Computed values

DFT (PBE) predicts that a manganese dopant on a gallium site (MnGa) (site 1 of 4) in trigonal InGa2N3 [P3m1] (1 in 12) (remark: doubtful: the moment doesn't fit the electron count, so bands are partly filled on this k-mesh) has a total spin moment m_s of the cell of 3.887 μB and a maximum local spin moment of 3.551 μB. DFT (PBEsol) predicts that a tetragonal FeMn(101) slab [P4/mmm] (11.9 Å film) (remark: doubtful) has a mean NN distance of 2.338 Å, a height difference between the highest and lowest nuclei in the film of 9.818 Å and a minimum distance between any two atoms of 2.315 Å. r2SCAN meta-GGA predicts that MoAl5 [P6322] has a unit-cell edge length a of 4.870 Å, a c of 8.825 Å, a mass density of 4.231 g/cm3, a mean NN distance of 2.736 Å and a minimum distance between any two atoms of 2.734 Å. When it is measured, a = 4.912, c = 8.86 Å (diffraction). When MoAl5 (phase not stated) is measured, the density is 3.981 g/cm³ (X-ray). r2SCAN meta-GGA predicts that a half-Heusler TaFeSb(110) slab (10.4 Å film) has a vacuum work function of 4.14 eV. HSE06@PBE predicts that the (110) surface of Sr2SeS [P4/mmm] (6.2 Å film) has an E_vac − E_CBM of 1.56 eV. HSE06 hybrid DFT predicts that a zinc-blende AlP(110) slab [F-43m] (3.9 Å film) has a calculated bandgap energy of 3.09 eV. Experimentally, bulk AlP (F-43m) has a band gap of 2.45 eV (300 K). DFT (PBE) gives monoclinic HfSiO4 [P2] a calculated bandgap energy of 4.75 eV. When HfSiO4 (amorphous) is measured, the band gap is 6.0 eV. DFT (PBE) gives the (100) surface of Na5SrCaP3 [I-4m2] (5.0 Å film) a surface energy σ of 0.33 J/m². MACE-MPA-0 (machine-learned potential) gives an orthorhombic Ga3PAs2(010) slab [Imm2] (11.8 Å film) a surface energy σ of 0.58 J/m². PBE+D3(BJ) predicts that a 2D sheet of monoclinic BiSb5Te9 [Cm] (1 layer) has a cleaving energy of 0.45 J/m². HSE06 hybrid DFT predicts that the (001) surface of PtSnSe [P213] (12.7 Å film) has an E_vac − E_CBM of 4.60 eV. HSE06 hybrid DFT gives an orthorhombic CsI3(001) slab [Pnma] (5.2 Å film) an E_vac − E_CBM of 3.85 eV.